formula; symmetry; functional; remark; ω_max(Γ) [cm-1]; measured
Li₂B₂O₄(OH)₄; #14; r2SCAN+rVV10; without LO-TO splitting; 3589; -
double perovskite Sr₂CuTeO₆; -; r2SCAN; without LO-TO splitting; 712; highest zone-centre phonon = 750.6 cm⁻¹ (polycrystal, 295 K, Raman)
K₂Li(NH₂)₃; #84; r2SCAN; without LO-TO splitting; 3457; -
AlCr₃VSe₈; #160; r2SCAN; "has imaginary modes; without LO-TO splitting"; 341; -
Sm2Sn2O7; Fd-3m; r2SCAN; without LO-TO splitting; 725; -
Bi₄Ru₂O₁₁; #2; r2SCAN; without LO-TO splitting; 774; -
NH6PO4; I-42d; r2SCAN; "has imaginary modes; without LO-TO splitting"; 3295; -
Zr₄N₃; #12; r2SCAN; without LO-TO splitting; 533; -
Cs₂RbAs₂Cl₉; #164; r2SCAN+rVV10; without LO-TO splitting; 318; -
Sr2ZnAs2; Cmc21; r2SCAN+rVV10; without LO-TO splitting; 195; -
MgAu₂F₈; #14; r2SCAN; without LO-TO splitting; 653; -
RuO2; P42/mnm; r2SCAN; without LO-TO splitting; 707; highest zone-centre phonon = 716 cm⁻¹ (rutile, single crystal, B2g, highest of Raman-active modes only, Raman scattering)
SrAu₂F₈; #82; r2SCAN; without LO-TO splitting; 628; -
Ca₆SeS₅; #12; r2SCAN; without LO-TO splitting; 276; -
SrV₂O₆; #21; r2SCAN; without LO-TO splitting; 1001; -
Cu₂AuInS₄; #121; r2SCAN; without LO-TO splitting; 325; -
Bi2CrS4; C2/m; r2SCAN; "has imaginary modes; without LO-TO splitting"; 322; -
luzonite-type InGa₃As₄; -; r2SCAN+rVV10; without LO-TO splitting; 255; -
Ag₂Al₂Te₃Se; #5; r2SCAN+rVV10; without LO-TO splitting; 343; -
AgAl5Se8; P-42m; r2SCAN+rVV10; without LO-TO splitting; 429; -
Rb2NaScBr6; Fm-3m; r2SCAN+rVV10; "has imaginary modes; without LO-TO splitting"; 254; -
Ba2PdF6; Cmce; r2SCAN; without LO-TO splitting; 525; -
Sc₃Se₂S; #71; r2SCAN; "has imaginary modes; without LO-TO splitting"; 366; -
Ga₃AsS₃; #8; r2SCAN; without LO-TO splitting; 394; -
ZnMn2O4; I41/a; r2SCAN+U; without LO-TO splitting; 652; ZnMn2O4 (tetragonal spinel, I41/amd): highest zone-centre phonon = 679 cm⁻¹ (ceramic, 300 K, micro-Raman scattering)
BiGeTe₃; #12; r2SCAN+rVV10; without LO-TO splitting; 170; -
Ca2LaNbO6; R3; r2SCAN; without LO-TO splitting; 723; -
Zr₃TaC₄; #65; r2SCAN; without LO-TO splitting; 708; -
Ac2NI2Cl; Ibam; r2SCAN+rVV10; without LO-TO splitting; 514; -
BaCaCdSb₂; #36; r2SCAN+rVV10; without LO-TO splitting; 219; -
YAg₃Se₃; #148; r2SCAN; without LO-TO splitting; 179; -
LiSrTa₂O₆(OH); #40; r2SCAN; "has imaginary modes; without LO-TO splitting"; 3676; highest zone-centre phonon = 3495 cm⁻¹ (powder, Raman spectroscopy)